At the r²SCAN level, AlCo₂Zr in Pm3̄m, No. 221 shows a net spin moment of 0.31 μ_B/atom. Experimentally, AlCo2Zr (Fm-3m) has a saturation moment per atom of 0.1975 μB. At the PBEsol level, Al₄CaBaSe₄Te₄ in C222, No. 21 (ε = +1.5% along [010], all other strain components zero) shows an electron band mass of 0.40 m₀. According to MACE-MPA-0 (machine-learned potential), Ni3B in I-42m has a c44 of 85.02 GPa, a Poisson's ratio (Hill) of 0.348, a polycrystalline P-wave velocity of 6.435 km/s, a transverse sound velocity vt of the polycrystalline aggregate of 3.108 km/s and a θD from elastic constants of 494.0 K. According to MS-B86bl, V₂TiC₂ in Immm, No. 71 has a cell volume per atom of 11.1 Å3/atom. According to SCAN+rVV10, ZnPdLa₂O₆ in R3̄, No. 148 has a directionally averaged hole effective mass (harmonic mean) of 2.412 m₀. At the vdW-DF level, S in P2₁/c, No. 14 shows an electron band mass of 1.58 m₀. According to WC, ordered Zr₀.₇₅Ti₀.₂₅O₂ in P4̄3m, No. 215 (remark: doubtful) has an electron band mass of 2.45 m₀. According to r²SCAN, LiSb3O4Br2 in Amm2 has an electron band mass of 0.57 m₀. At the HSE06+D3 level, C₁₇Fe₅NiO₁₆ in P1̄, No. 2 shows a unit cell dimension a of 8.954 Å, a b-axis length of 9.475 Å, a c-axis length of 15.36 Å, a density ρ of 2.284 g/cc and an average nearest-neighbor distance of 1.260 Å. Measurements on it find a = 9.029, b = 9.567, c = 15.599 Å (single crystal, 296 K, single-crystal X-ray diffraction, on the paper's own axes). According to BEEF-vdW, MnMg₂Se₃ in Imm2, No. 44 (at 4 GPa) (remark: doubtful) has a directionally averaged hole effective mass (harmonic mean) of 0.518 m₀. According to PBEsol, AlB2-type CrB2 in P6/mmm (+1.5% biaxial strain in the (0001) plane) (remark: doubtful) has a DOS spin polarization near EF of 42.51 % and a half-trace of the in-plane stress tensor (compression negative) of 5.963 GPa. According to HSE06+D3(BJ), C₅H₅BrNO₄Re in P1̄, No. 2 (at 3 GPa) has a lowest zone-centre optic mode frequency (negative when imaginary) of 30.08 cm^-1. At the PBEsol+DMFT level, CoBaO₂H in P4/mmm, No. 123 shows a largest paramagnetic-state d-shell local moment at long times of 2.013 μ_B and a largest instantaneous d-shell magnetic moment of 2.334 μ_B. According to MS0, AuRbF₄ in P4/mmm, No. 123 has a DOS within ~0.2 eV of EF of 0.146 states/eV per atom. At the LDA level, ZnCoSr₂O₂Se₂ in P3m1, No. 156 shows a max. atomic spin moment ms of 2.214 μ_B. At the HSE06 level, Al₂Hg₂Y in I4/mmm, No. 139 shows a cell volume per atom of 21.4 Å3/atom.